Calculated properties

WC predicts that MgIn2As (Cm) has a V/N of 24.4 Å3/atom.

EAM (force field) gives the Mg-Zr compound MgZr (R-3m) a V/N of 21.8 Å3/atom.

PET-MAD-S 1.6 (machine-learned potential) gives SnSi2CGe2 (P3m1) a V/N of 19.4 Å3/atom.

PET-OMat-S (machine-learned potential) predicts that the hafnium zirconium carbide Hf2ZrC3 (C2/m) has a V/N of 12.7 Å3/atom.

DFT-PBE gives ordered Na0.5Li0.5NbO3 (R3) a V/N of 11.7 Å3/atom.

PET-OMat-S (machine-learned potential) gives the lanthanum manganese silicide LaMnSi2 (Cmcm) a V/N of 18.6 Å3/atom. Measurements on it find a volume of 18.86 Å³/atom (293 K, diffraction).

rigid-ion Morse (force field) gives ordered Sn0.5Ge0.5O2 (P21/c) a V/N of 10.0 Å3/atom.

DFT-PBE gives ordered Sc0.5In0.5N (C2/m) a V/N of 12.3 Å3/atom.

DFT-PBEsol predicts that ordered Zn0.5Cd0.5S0.25Se0.25Te0.5 (Pm) has a V/N of 27.1 Å3/atom.

DFT-PBEsol gives LaCu3Pt2 (P6/mmm) a V/N of 16.4 Å3/atom.

DFT-r2SCAN predicts that Bi4SeS3I4 (Pm) has a V/N of 33.4 Å3/atom.

PET-MAD-S 1.6+D3(BJ) (machine-learned potential) gives ordered Mg0.5Cd0.5Te (P3m1) a V/N of 33.8 Å3/atom.

SevenNet-0+D3(BJ) (machine-learned potential) gives ordered Y2In2Al0.5Ga0.5N5 (P2/m) a V/N of 12.6 Å3/atom.

DFT-PBE gives ordered Hg0.5Cd0.5Se0.5Te0.25S0.25 (Cmm2) a V/N of 30.8 Å3/atom.

r2SCAN+rVV10 predicts that α-Cr has a V/N of 11.1 Å3/atom. Experiment gives it a volume of 11.99 Å³/atom (diffraction).

SevenNet-l3i5 (machine-learned potential) gives NbMoTaVS8 (Pmmm) a V/N of 19.4 Å3/atom.